Computed values

Experiment gives PbS0.5Se0.5 (alloy, Fm-3m) a band gap of 0.33 eV (300 K). According to DFT-r2SCAN, Pb$_{2}$SSe [R$\bar{3}$m] has a theoretical band gap of 0.68 eV.

At the GW (G₀W₀@PBE) level, cubic caesium lead iodide shows a theoretical band gap of 1.90 eV.

At the PBE0 level, Ga$_{2}$InO$_{6}$Sc [R3] ((0001) plane strained biaxially by +1.5%, remaining dimensions unchanged) shows a theoretical band gap of 4.90 eV.

In experiments on unstrained MoS4W (alloy, P63/mmc), the band gap is 1.4 eV (photoluminescence at ambient conditions). At the DFT-PBEsol level, MoS$_{4}$W [P$\bar{3}$m1] ((0001)-plane biaxial strain: -1%) shows a theoretical band gap of 0.76 eV.